Q: What does PBEsol+DMFT give for La2NiPtGa4Al8 (I4/mmm)?
A: The computed bandgap energy is 0.00 eV.

Q: What does WC give for Se (Pm-3m)?
A: The computed bandgap energy is 0.00 eV.
When Se (hexagonal, P3121) is measured, the band gap is 1.74 eV (300 K).

Task: estimate the evGW0@PBEsol result for rhombohedral In3GaSe4 (R3m, No. 160).
Answer: computed bandgap energy 1.15 eV

Task: estimate the RS-DDH result for C2N2Te2 (P212121) (at 4 GPa).
Answer: computed bandgap energy 3.03 eV

Task: estimate the HSE06 result for trigonal In4Ga2N3As3 (P3m1, No. 156) (+2.25% biaxial strain in the (0001) plane, other dimensions held).
Answer: computed bandgap energy 0.00 eV

Task: estimate the HSE12s result for ScRh2Ga4 (R-3m).
Answer: computed bandgap energy 0.00 eV

Q: What does r²SCAN+rVV10 give for trigonal TaO2 (P-3m1, No. 164)?
A: The computed bandgap energy is 0.00 eV.
In the lab, TaO2 (P42/mnm) shows a band gap of 0.3 eV (film, spectroscopic ellipsometry).

Q: What does LDA give for trigonal CaCd2P2 (P-3m1, No. 164) (+1% biaxial strain in the (0001) plane)?
A: The computed bandgap energy is 0.84 eV.
As measured, unstrained CaCd2P2 (P-3m1) has a band gap of 1.58 eV (powder, photoluminescence).